Calculated properties

## yttrium gallium aluminum carbide Y6GaAlC2 [P4/mmm, #123]
PET-OMat-S (machine-learned potential) results
remark: without LO-TO splitting
top optical phonon: 505 cm⁻¹

## wurtzite InSb [P6_3mc, #186], (11-20) biaxial strain, ε = +1%
MACE-MPA-0 (machine-learned potential) results
remark: without LO-TO splitting
top optical phonon: 170 cm⁻¹
lab value: unstrained InSb (F-43m): highest zone-centre phonon = 179.5 cm⁻¹ (300 K, THz-TDS and far-FTIR reflectivity)

## La-Fe-Sn compound LaFe3Sn2 [P6/mmm, #191]
PET-OMat-S (machine-learned potential) results
remark: without LO-TO splitting
top optical phonon: 258 cm⁻¹

## iron cobalt sulfide FeCo2S4 [C2/m, #12]
PET-OMat-S (machine-learned potential) results
remark: without LO-TO splitting
top optical phonon: 376 cm⁻¹

## Ca-Y compound CaY [Pm-3m, #221], under uniaxial strain of -1% in the [110] direction
PET-MAD-S 1.6 (machine-learned potential) results
remark: without LO-TO splitting
top optical phonon: 176 cm⁻¹

## sodium indium sulfide NaInS2 [Pna2_1, #33]
DFT (PBEsol) results
remark: without LO-TO splitting
top optical phonon: 340 cm⁻¹
lab value: NaInS2 (rhombohedral layered, R-3m): highest zone-centre phonon = 293 cm⁻¹ (film, 300 K, Raman)

## W3ZrN4 [P3m1]
PET-OMat-S (machine-learned potential) results
remark: without LO-TO splitting
top optical phonon: 673 cm⁻¹

## LiBSiSe4 [I-4, #82]
SevenNet-l3i5 (machine-learned potential) results
remark: without LO-TO splitting
top optical phonon: 585 cm⁻¹

## tetradymite-type Sb2SeTe2 [R-3m], +0.8% biaxial strain in the (0001) plane
PBE+D3(BJ) results
remark: without LO-TO splitting
top optical phonon: 177 cm⁻¹
lab value: unstrained Sb2SeTe2 (rhombohedral tetradymite-type, R-3m): highest zone-centre phonon = 168 cm⁻¹ (300 K, polarised micro-Raman)

## Y6PbSn [P4/mmm]
DFT (PBE) results
remark: without LO-TO splitting
top optical phonon: 160 cm⁻¹

## GeSi5 [Imm2], +3% uniaxial strain along [001], other dimensions held
GFN1-xTB (tight binding) results
remark: without LO-TO splitting
top optical phonon: 415 cm⁻¹

## cerium barium tin oxide Ce2BaSnO6 [R3, #146]
DFT (PBEsol) results
remark: without LO-TO splitting
top optical phonon: 665 cm⁻¹

## BAlP2 [P3m1, #156]
DFT (PBE) results
remark: without LO-TO splitting
top optical phonon: 685 cm⁻¹

## sodium tantalum niobium sulfide Na2TaNbS6 [Fm-3m, #225]
DFT (PBE) results
remark: without LO-TO splitting
top optical phonon: 485 cm⁻¹

## LuTeF [R-3m, #166]
SevenNet-l3i5 (machine-learned potential) results
remark: without LO-TO splitting
top optical phonon: 418 cm⁻¹

## Li-Ag-Sn compound Li2AgSn [Fm-3m, #225]
PET-MAD-S 1.6 (machine-learned potential) results
remark: without LO-TO splitting
top optical phonon: 344 cm⁻¹

## NiSi2 [Fm-3m], at 4.5 GPa
DFT (r2SCAN) results
remark: without LO-TO splitting
top optical phonon: 350 cm⁻¹

## barium aluminum hafnium oxide BaAl2HfO6 [P4/mmm, #123]
MACE-MPA-0+D3(BJ) (machine-learned potential) results
remark: without LO-TO splitting
top optical phonon: 859 cm⁻¹

## zirconium titanium niobium nitride Zr4Ti2NbN7 [R-3m, #166]
MACE-MPA-0 (machine-learned potential) results
remark: without LO-TO splitting
top optical phonon: 498 cm⁻¹

## MgZn2O3 [P3m1], -0.75% biaxial strain in the (0001) plane
vdW-DF-cx results
remark: without LO-TO splitting
top optical phonon: 603 cm⁻¹

## LiRuN [P63mc], +1.6% biaxial strain in the (0001) plane
DFT (PBE) results
remark: without LO-TO splitting
top optical phonon: 603 cm⁻¹

## In-Tl-Bi compound In5TlBi6 [P-4m2, #115]
DFT (LDA) results
remark: without LO-TO splitting
top optical phonon: 122 cm⁻¹

## La-Hg compound LaHg2 [P6/mmm, #191], (0001) biaxial strain, ε = -1%
DFT (r2SCAN) results
remark: without LO-TO splitting
top optical phonon: 121 cm⁻¹

## BaCaZrTiO6 [F-43m, #216]
rigid-ion Morse (force field) results
remark: without LO-TO splitting
top optical phonon: 919 cm⁻¹